{"formula": "Al1 Cr1 Ga2 Rh4", "sg": "P4/mmm", "case": "at 6 GPa", "xc": "HSE06 hybrid DFT", "net magnetic moment [μB per atom]": 0.00}
{"formula": "ordered PbSe0.5S0.5", "sg": "P4/mmm", "case": "+4.5% shear, axes [001] and [110]", "xc": "AM05", "energy relative to the unstrained cell [meV/atom]": 3.216, "shear stress [GPa]": 0.837}
{"formula": "C2 Ni1 U1", "sg": "P4/nmm", "xc": "HSE06 hybrid DFT", "remark": "doubtful", "formation energy [eV per atom]": -0.31}
{"formula": "Cl2 Ni1 O2 Sr2", "sg": "I4/mmm", "case": "non-spin-polarized", "xc": "TASK", "calculated band gap [eV]": 0.00}
{"formula": "ordered TiIn0.8Al0.2", "sg": "P4/mmm", "xc": "MACE-MPA-0 (machine-learned potential)", "elastic constant C44 [GPa]": 85.92, "Poisson's ratio (Hill average)": 0.266, "longitudinal speed of sound in a polycrystal [km/s]": 5.172, "transverse speed of sound in a polycrystal [km/s]": 2.921, "elastic Debye temperature [K]": 366.0}
{"formula": "Al3 Ga2 In1 P6", "sg": "R3", "xc": "PET-MAD-S 1.6+D3(BJ) (machine-learned potential)", "shear modulus (Hill average) [GPa]": 45.11, "Young's modulus (Hill average) [GPa]": 114.0, "elastic constant C11 [GPa]": 146.3, "elastic constant C12 [GPa]": 55.58, "elastic constant C13 [GPa]": 36.64, "elastic constant C33 [GPa]": 172.0}
{"formula": "Co4 Nb8 Sb3 Sn1", "sg": "Cm", "case": "(100) biaxial strain, ε = -3.6%", "xc": "PBEsol+DMFT", "largest lasting moment of a d shell in the paramagnet [μB]": 0.249, "largest instantaneous moment of a d shell [μB]": 1.753, "mass enhancement of the quasiparticles": 1.266}
{"formula": "Cd2SnHg3Te6", "sg": "Cm", "xc": "PET-OMAD-S (machine-learned potential)", "formation energy [eV per atom]": -0.17}
{"formula": "SnSe", "sg": "I4/m", "case": "-1.6% biaxial strain in the (001) plane", "xc": "DFT (PBEsol)", "calculated band gap [eV]": 0.39, "lab value": "unstrained SnSe (orthorhombic alpha-SnSe, Pnma): band gap = 0.96 eV (single crystal, 300 K)"}
{"formula": "Ti2ZrMoSe8", "sg": "C2/m", "case": "+3% biaxial strain in the (100) plane", "xc": "HSE06 hybrid DFT", "density of states within about 0.4 eV of the Fermi level [states/eV per atom]": 0.198, "spin polarisation near the Fermi level [%]": 64.97, "largest spin moment on one atom [μB]": 1.831}
{"formula": "Ni1 Rh1", "sg": "I41/amd", "xc": "optPBE-vdW", "volume [Å³ per atom]": 12.6}
{"formula": "Ca1 O6 W1 Zr1", "sg": "P312", "xc": "PET-OMat-S (machine-learned potential)", "bulk modulus [GPa]": 97}